Calculated properties

NiS2C2N2 (C2/m) by r2SCAN+rVV10 → bulk modulus 30 GPa; vs expt.: bulk modulus = 15.6 GPa (295 K, neutron powder diffraction to 6.7 kbar)
ZnNa2Si3O8 (P2_1) by r²SCAN → bulk modulus 51 GPa
Mo6MgTe6 (C2/m) by r2SCAN+rVV10 → bulk modulus 38 GPa
ScY3C2 (C2/m) by r2SCAN+rVV10 → bulk modulus 68 GPa